DFT results

- SnS2 (stannic sulfide), 2D sheet, uniaxial ε = +4% along the shortest lattice translation: MACE-MPA-0 (machine-learned potential) E_strain 11.32 meV/atom, uniaxial stress (tension positive) 2.173 N/m
- Sn2Ga2Te5 [P-3m1, trigonal]: LDA (remark: doubtful) density of electronic states g(E) within roughly 0.2 eV on either side of the Fermi level 0.438 states/eV per atom
- CaPbP [P-6m2, hexagonal]: PBE crystal density 5.619 g/cm³, avg. NN distance rNN 3.005 Å, length of lattice vector a 4.816 Å, c 4.094 Å, average distance from the Ca site to its 12 nearest neighbors 3.453 Å
- MnFeNi [Cm], +1.5% uniaxial strain along [010]: PBE density of electronic states g(E) within roughly 0.4 eV on either side of the Fermi level 1.354 states/eV per atom, max. atomic spin moment ms 1.980 μB, E_strain 2.331 meV/atom, uniaxial stress (+ tensile, − compressive) 4.482 GPa
- GeSi6C [Pm]: SCAN (remark: doubtful: it includes the strain energy of another functional's geometry) formation energy 0.2 eV per atom
- MoSeTe [P-6m2, hexagonal]: PBE+D3(BJ) direction-averaged hole mass mh (harmonic mean) 0.782 mₑ, G_Hill 41.64 GPa, VRH Young's modulus 99.03 GPa, elastic stiffness c11 161.4 GPa, elastic stiffness c12 35.09 GPa
- Mg2TiGeO6 [R3, rhombohedral], using the Mg2SnGeO6 cell parameters: GW (G0W0 from PBEsol) calculated band-gap energy 5.1 eV
- NiCu2Li [P4/mmm, tetragonal]: LDA formation energy 0.0 eV per atom
- Sr2SbTaO6 [I4/m, tetragonal]: PBE atomic volume 15 A^3/atom
- Co2OS [P-6m2, hexagonal], under 5 GPa: PBEsol volumetric change -2.168 %
- RbNiFeAs2 [I-4m2, tetragonal]: PET-OMat-S (machine-learned potential) softest optical mode frequency at q = 0 (negative if unstable) 74.79 cm^-1
- TaZrSi2 [Pmc21]: PBEsol (remark: doubtful: it includes the strain energy of another functional's geometry) formation energy -0.7 eV per atom
- CsPbClI2 [Pmmm, orthorhombic], under 1 GPa: PBE direction-averaged hole mass mh (harmonic mean) 0.493 mₑ
- ScTe (scandium monotelluride) [P63/mmc, hexagonal], ε_[0001] = +1%, uniaxial: r2SCAN average strain perpendicular to the loading direction -0.397 %
- ReFeB8 [C2/m, monoclinic]: PET-OMat-S (machine-learned potential) formation energy -0.1 eV per atom
- sphalerite-type cadmium(II) selenide: PBEsol calculated band-gap energy 0.5 eV; vs experimental value: band gap = 1.7 eV (sphalerite, 300 K, direct)
- PdCdP4 [Pc, monoclinic]: PBEsol atomic volume 18 A^3/atom
- Tb2MnNiO6 [P21/c]: PBE+U formation energy -2.9 eV per atom
- spinel zinc thiochromite, (001) biaxial strain, ε = -2.4%: optB88-vdW net magnetization 0.9 Bohr magnetons per atom; vs experimental value: unstrained ZnCr2S4 (Fd-3m): saturation moment per atom = 0.8571 μB (single crystal, in a saturating field, 1.5 K, pulsed-field magnetisation)
- spinel iron thiochromite, (001) biaxial strain, ε = -1%: PET-OMat-S (machine-learned potential) (remark: not the ground state) E_strain 1.308 meV/atom, mean in-plane stress σ∥ (positive = tensile) -1.231 GPa
- ordered CdSe0.5Te0.5 [P3m1, trigonal], (0001) biaxial strain, ε = +3%: PBE atomic volume 34 A^3/atom
- ordered Sr0.5Ca0.5TiO3 [I-42m, tetragonal], (001) biaxial strain, ε = -1.2%: rigid-ion Morse (force field) E_strain 2.753 meV/atom, mean in-plane stress σ∥ (positive = tensile) -3.180 GPa
- Ta2NbN3 [P-6, hexagonal]: PBE atomic volume 12 A^3/atom
- nisbite (nickel diantimonide), (010) biaxial strain, ε = +1.6%: PBEsol (remark: without LO-TO splitting) top zone-centre optical mode 240 cm^-1